DFT results

sulvanite-type Cu3TaS4 by DFT-HSE06 => calculated E_g 2.9 eV; vs lab value: band gap = 2.75 eV (sulvanite)
cubic AgPt2Se4 (Fd-3m) by DFT-HSE06 => calculated E_g 0.0 eV
orthorhombic Ta2Pd3Se8 (Pbam) by r²SCAN+rVV10 => calculated E_g 0.7 eV
monoclinic La16CuO16Se3S8 (Cm) by DFT-HSE06 => calculated E_g 1.2 eV
K2SnTe3 (P-1) by DFT-HSE06 => calculated E_g 1.0 eV
RbNd2AgS4 (Cmcm) by DFT-HSE06 (remark: 4f levels left out) => calculated E_g 2.1 eV
monoclinic Ba7SnW16O48 (Cm) by r²SCAN+U => calculated E_g 1.7 eV
cubic CdS (F-43m) by DFT-HSE06 => calculated E_g 2.1 eV; vs lab value: band gap = 2.4 eV (sphalerite)
NaAlO2 (Pna21) by DFT-HSE06 => calculated E_g 5.7 eV
orthorhombic BeGeAsP (I2_12_12_1) by DFT-HSE06 => calculated E_g 1.4 eV
tetragonal CsSn2Br5 (I4/mcm) by DFT-HSE06 => calculated E_g 3.1 eV; vs lab value: optical gap = 3.3 eV (powder, diffuse reflectance)
monoclinic Na4Sc3InSi8O24 (P2) by DD-RSH-CAM with spin-orbit coupling => calculated E_g 8.9 eV
monoclinic LiLuW2O8 (P2/c) by DFT-HSE06 => calculated E_g 5.1 eV
tetragonal CrGeO4 (I4_1md) by r²SCAN+U => calculated E_g 0.0 eV
rhombohedral Bi15Sc16TaS48 (R3) by HSEsol => calculated E_g 0.8 eV
monoclinic RbC4O3N2H4Cl (P2_1/c) by DFT-r2SCAN => calculated E_g 3.9 eV
Nb2BN (Cmcm) by DFT-r2SCAN => calculated E_g 0.0 eV
orthorhombic Ba2WO5 (Pnma) by G0W0 with spin-orbit coupling => calculated E_g 4.7 eV; vs lab value: band gap = 3.9 eV (powder, UV-vis diffuse reflectance)
orthorhombic YSF (Cmcm) by DFT-r2SCAN => calculated E_g 3.5 eV
InV3O9 (C2/c) by DD-r²SCANH with spin-orbit coupling => calculated E_g 5.7 eV
Rb2PbO2 (P-1), start: r²SCAN by GW (G0W0 from r²SCAN) => calculated E_g 3.5 eV
tetragonal Sr3GeO5 (I4cm) by DFT-HSE06 => calculated E_g 4.5 eV
LiCd2InTe4 (I-42m) by DFT-HSE06 => calculated E_g 2.0 eV
triclinic PtGa24B7N32 (P1) by DFT-HSE06 => calculated E_g 1.7 eV
orthorhombic NaScSnO4 (Pmc2_1) by DFT-HSE06 => calculated E_g 4.6 eV
orthorhombic ordered BiTe0.5S2.5 (Pbam) by DFT-HSE06 => calculated E_g 0.3 eV
orthorhombic GeIrO4 (Cmmm) by DFT-r2SCAN => calculated E_g 0.0 eV
triclinic Ni5(PO4)4 (P-1) by DFT-r2SCAN => calculated E_g 0.0 eV
Pb2P3O10 (Cm) by DFT-r2SCAN => calculated E_g 0.0 eV
rhombohedral Li2Mg3 (R-3m) by DFT-r2SCAN => calculated E_g 0.0 eV
orthorhombic CdZn4Se4S (Imm2) by DD-RSH-CAM with spin-orbit coupling => calculated E_g 2.7 eV
trigonal ordered Mg0.2Zn0.8Te (P3m1) by G0W0 with spin-orbit coupling => calculated E_g 2.4 eV